ordered AlSb0.25As0.5P0.25 in #111 was studied in GGA-PBEsol, where its calculated bandgap energy equals 0.53 eV.

Within r2SCAN+rVV10, β-ZrPt is found to have an electronic DOS in a window of about ±0.2 eV centered on the Fermi energy of 0.911 states/eV per atom and a Fermi velocity averaged over the Fermi surface of 5.956 10⁵ m/s.

Within RPBE, ordered GeS0.125Se0.875 in #8 is found to have a CBM effective mass of 0.23 m_e.

Within MACE-MPA-0 (machine-learned potential), ScGa2AlO6 in R3 is found to have a modulus of rigidity (Hill average) of 86.70 GPa, an isotropic Young's modulus in the Voigt–Reuss–Hill (VRH) scheme of 225.5 GPa, a C11 of 343.0 GPa, a C12 of 156.1 GPa, a C13 of 107.8 GPa and a C33 of 282.2 GPa.

chalcopyrite CuAlSe2 in I-42d was studied in PBE+D3(BJ), where its formation energy equals -0.57 eV atom⁻¹.

tetrabromostannane in #14 (at a pressure of 4 GPa) was studied in rev-vdW-DF2, where its orientationally averaged effective hole mass (harmonic average) equals 0.729 m_e.

vanadium(III) nitride in #129 was studied in GGA-PBE, where its volume equals 8.7 Å3/atom. Experimentally, VN (Fm-3m) has a volume of 8.82 Å³/atom (293 K, diffraction).

Pb2ZrRuO6 (lead zirconium ruthenium oxide) in #107 was studied in GGA-PBEsol, where its crystal density equals 8.873 g/cm^3, its mean nearest-neighbour distance equals 2.110 Å, its unit cell dimension a equals 5.711 Å, its c equals 8.064 Å and its mean bond length between the Ru site and its 6 nearest neighbours equals 1.964 Å.

Within Tersoff (force field), Ge5Si9 in R3m is found to have a volume of 20.9 Å3/atom.

Within GGA-PBE, CaCu5-type LaCo5 is found to have a volume of 14.5 Å3/atom. Experimentally, LaCo5 (P6/mmm) has a volume of 14.96 Å³/atom (diffraction).

Within SevenNet-0+D3(BJ) (machine-learned potential), BiGaO3 (bismuth gallium oxide) in #148 (remark: doubtful: it relaxed to a cell whose proportions differ from the given one's by over 8%) is found to have an incompressibility of 94 GPa.

GaAlAsBi in #24 was studied in LDA, where its volume equals 26.1 Å3/atom.

Within GGA-PBE, AuSb2 in Fm-3m (on the lattice of AuGa2) (remark: doubtful) is found to have a Fermi velocity averaged over the Fermi surface of 11.05 10⁵ m/s.

PtReSe2Te2 in #6 was studied in r2SCAN+rVV10, where its formation energy equals -0.12 eV atom⁻¹.

Within r2SCAN+rVV10, Ga2AlP2Sb in #156 is found to have an incompressibility of 76 GPa.

W3MoSe6Te2 in Pm (-1.6% biaxial strain in the (001) plane) was studied in PBE+D3(BJ), where its E_strain equals 7.350 meV per atom and its average in-plane normal stress (+ tensile, − compressive) equals -3.516 GPa.

Within GGA-PBE, a sheet of Zn2In2O5 is found to have a conduction band minimum below the vacuum level of 6.55 eV.

demicheleite-(Br) (BiSBr) in Pnma (-1% biaxial strain in the (010) plane) was studied in PBE+D3(BJ), where its volume equals 26.4 Å3/atom. As measured, unstrained BiSBr (Pnma) has a volume of 26.00 Å³/atom (diffraction).

Within MACE-MPA-0 (machine-learned potential), zirconium(IV) carbide in #186 is found to have a volume of 15.3 Å3/atom. When ZrC (Fm-3m) is measured, the volume is 12.98 Å³/atom (298 K, diffraction).

Sc3GaO6 (scandium gallium oxide) in #146 (in the In3GaO6 lattice) was studied in LDA, where its calculated bandgap energy equals 3.90 eV.

Within r²SCAN, TiW3Si8 (titanium tungsten silicide) in #71 is found to have a crystal density of 8.427 g/cm^3, a mean nearest-neighbour distance of 2.606 Å, a unit cell dimension a of 4.541 Å, a lattice parameter b of 7.872 Å, a c of 9.084 Å and a mean bond length between the Ti site and its 10 nearest neighbours of 2.610 Å.

η′-Cu6Sn5 (+3% (001) biaxial strain) was studied in r²SCAN, where its unit cell dimension a equals 11.33 Å, its lattice parameter b equals 7.500 Å, its c equals 9.599 Å, its crystal density equals 8.040 g/cm^3, its mean nearest-neighbour distance equals 2.620 Å and its shortest Cu–X distance (X in the first shell) equals 2.568 Å. When Cu6Sn5 (C2/c) is measured, a = 11.022, b = 7.282, c = 9.827 Å (on the paper's own axes). When unstrained Cu6Sn5 (phase not stated) is measured, the density is 8.27 g/cm³.

TiPS3 in #148 was studied in r²SCAN (remark: doubtful: it includes the strain energy of another functional's geometry), where its formation energy equals -0.83 eV atom⁻¹.

ordered BTa0.5Nb0.5O4 in #119 (+1% uniaxial deformation along [110]) was studied in LDA (remark: doubtful: the result may have an error that comes from the set-up or the analysis), where its CBM effective mass equals 3.76 m_e.

Within MACE-MPA-0 (machine-learned potential), RuPdIrSi6 in P3m1 is found to have a lowest optical phonon frequency at Γ (imaginary shown as negative) of 30.17 1/cm.

InBAs2 in #115 (+1.5% (001) biaxial strain) was studied in r²SCAN, where its E_strain equals 3.854 meV per atom and its average in-plane normal stress (+ tensile, − compressive) equals 2.022 GPa.

Within r²SCAN, intermetallic AgCuPdSn in #6 (-2.4% (100) biaxial strain) is found to have a unit cell dimension a of 5.201 Å, a lattice parameter b of 4.412 Å, a c of 5.601 Å, a crystal density of 10.25 g/cm^3, a mean nearest-neighbour distance of 2.706 Å and a shortest Cu–X distance (X in the first shell) of 2.693 Å.

Within SevenNet-0 (machine-learned potential), MgB2TiO6 in #148 (-1.6% (11-20) biaxial strain) is found to have a volume of 9.2 Å3/atom.

PbAl2SnO6 (lead aluminum tin oxide) in #164 (in the PbAl2GeO6 lattice) was studied in HSE, where its calculated bandgap energy equals 0.00 eV.

Within GGA-PBEsol, GST-124 in #166 (+1% (10-10) biaxial strain) is found to have an E_strain of 1.187 meV per atom and an average in-plane normal stress (+ tensile, − compressive) of 0.680 GPa.

NbSSe in #156 (+1.6% (0001) biaxial strain) was studied in GGA-PBEsol (remark: doubtful), where its electronic DOS in a window of about ±0.4 eV centered on the Fermi energy equals 0.708 states/eV per atom.

Within GGA-PBE, orthorhombic TBCCO-2201 in #64 (-0.8% (001) biaxial strain) (remark: doubtful) is found to have a (001) out-of-plane strain of 0.674 %.